[r2SCAN meta-GGA] Ca2ZnS3 in P-3m1, #164: bulk modulus = 71 GPa
[DFT (PBEsol)] AgGaSnSe4 in Imma, #74: bulk modulus = 64 GPa
[MACE-MPA-0 (machine-learned potential)] Sn2Ge3SSe4 in R3m, #160: bulk modulus = 27 GPa
[r2SCAN meta-GGA] ZrSi2 (zirconium disilicide) in Cmcm, #63: bulk modulus = 130 GPa
[r²SCAN+rVV10] rock-salt germanium selenide in Fm-3m, #225, under an applied pressure of 2 GPa: bulk modulus = 73 GPa [observed: GeSe (Pnma) at ambient pressure: bulk modulus = 37.9 GPa]
[MACE-MPA-0 (machine-learned potential)] Sc4Pd4SnPb in P4/mnc, #128: bulk modulus = 85 GPa
[HSE06 hybrid DFT] Hf2NbGa2 in P4/mbm, #127: bulk modulus = 143 GPa
[EAM (force field)] Ta2Pt in I4/mcm, #140: bulk modulus = 195 GPa
[DFT (PBEsol)] Sr2MgHg3 in Cm: bulk modulus = 38 GPa
[DFT (PBEsol)] Mo3Rh4Co in Cmm2, #35: bulk modulus = 281 GPa
[PET-OMat-S (machine-learned potential)] La4ScGa3O12 in P-1, on the lattice of La4AlGa3O12: bulk modulus = 193 GPa
[DFT (PBEsol)] AuNi2InSn4 in P-3m1: bulk modulus = 90 GPa
[DFT (PBEsol)] PdFe8Pt3 in P2/m, #10: bulk modulus = 196 GPa
[r²SCAN+rVV10] InSnCrCl6 in P3: bulk modulus = 22 GPa
[DFT (PBEsol)] V2MoNi in P4/mmm: bulk modulus = 229 GPa
[MACE-MPA-0 (machine-learned potential)] LaPd2Zn2 in I4/mmm, #139: bulk modulus = 77 GPa
[r2SCAN meta-GGA] ZrCoNiCu in Pmmm, #47: bulk modulus = 177 GPa
[SevenNet-l3i5 (machine-learned potential)] KHgNO3Cl2 in P63/mmc, #194: bulk modulus = 14 GPa
[DFT (PBEsol)] AgLiCdSiSe4 in I-4, #82: bulk modulus = 46 GPa
[DFT (PBEsol)] W2Co3PtNi2 in Pmm2, #25, at the lattice parameters of Fe2Co3PtNi2: bulk modulus = 390 GPa
[PET-OMat-S (machine-learned potential)] Ba2CrNbO6 in Fm-3m, #225 (remark: not the ground state): bulk modulus = 150 GPa
[HSE06+D3] ScSiSe3 in P-31m, #162, at the lattice parameters of ScSiTe3: bulk modulus = 8 GPa
[SevenNet-0 (machine-learned potential)] TaPd7 in I4/mmm, #139: bulk modulus = 168 GPa
[PET-OMat-S (machine-learned potential)] Sc2Y2GaN5 in R-3m, #166, at the lattice parameters of Sc2In2GaN5: bulk modulus = 215 GPa
[DFT (PBEsol)] LiGaS2 in I-42d: bulk modulus = 47 GPa
[LDA+U] Sr3NiO in Pm-3m, #221: bulk modulus = 50 GPa
[PET-OMat-S (machine-learned potential)] MnIrCoSn in F-43m, #216: bulk modulus = 177 GPa
[MACE-MPA-0 (machine-learned potential)] Mo2Al3 in I4/mmm: bulk modulus = 159 GPa
[r2SCAN meta-GGA] Fe6Co in R-3m, #166: bulk modulus = 184 GPa
[DFT (PBEsol)] TaTi2Mo13 in P4/mmm, #123: bulk modulus = 253 GPa
[MACE-MPA-0 (machine-learned potential)] Ti2RuNiBi2 in I-42d, #122: bulk modulus = 120 GPa
[r2SCAN meta-GGA] MgCdHgSe3 in C2221, #20, at the lattice parameters of MgCdHgS3: bulk modulus = 58 GPa